With r²SCAN, we obtain for LiIn₃ (space group Pm3̄m, no. 221) (remark: doubtful) an average DOS within approximately ±0.2 eV of the Fermi level of 0.413 states/eV per atom and an average Fermi velocity of 11.41 10⁵ m/s. Calculations on NbSiC2 (space group P3m1) with GGA-PBE yield an average DOS within approximately ±0.2 eV of the Fermi level of 0.598 states/eV per atom, an average Fermi velocity of 2.961 10⁵ m/s, a polarization-averaged intraband plasma energy of 3.962 eV, a basal-plane Drude plasma energy ħω_p of 3.742 eV, an unscreened plasma frequency along c of 4.369 eV and a direction-averaged ρλ of 10.60 10⁻¹⁶ Ω m². Calculations on CuGaS₂ (copper gallium sulfide) (space group P3m1, no. 156) (+1% biaxial strain parallel to (101̄0)) with GGA-PBE (remark: doubtful: the average over energy may be far from the value at the Fermi level itself, and can even change the other way) yield an average DOS within approximately ±0.2 eV of the Fermi level of 0.139 states/eV per atom. With vdW-DF2, we obtain for fct iron platinum an average DOS within approximately ±0.2 eV of the Fermi level of 0.651 states/eV per atom, an average Fermi velocity of 5.151 10⁵ m/s, a spin polarization around the Fermi energy of -43.77 % and a maximum site-projected spin moment of 2.963 Bohr magnetons. Measurements on it find an ordered moment of 2.8 μB (for Fe, by neutron diffraction, on a bulk sample). Calculations on PdIn (space group Pm3̄m, no. 221) with r²SCAN yield an average DOS within approximately ±0.2 eV of the Fermi level of 0.318 states/eV per atom, an average Fermi velocity of 11.41 10⁵ m/s and a temperature of fusion (T_fus) of 1159 K. Measurements on PdIn (Pm-3m) find a melting point of 1285 °C (CsCl type). Calculations on Nb₃RuN₄ (space group P3m1, no. 156) with revPBE yield an average DOS within approximately ±0.2 eV of the Fermi level of 0.428 states/eV per atom. Calculations on LaAuAl₃ (space group I4mm, no. 107) (under 6 GPa) with GGA-PBEsol yield an average DOS within approximately ±0.2 eV of the Fermi level of 0.243 states/eV per atom. With GGA-PBE, we obtain for AgAl (space group P6̄m2, no. 187) (uniaxial strain ∥ [0001]: +2.4%, transverse dimensions constant) an average DOS within approximately ±0.2 eV of the Fermi level of 0.273 states/eV per atom, an average Fermi velocity of 9.800 10⁵ m/s and a uniaxial normal stress (compression negative) of 3.638 GPa.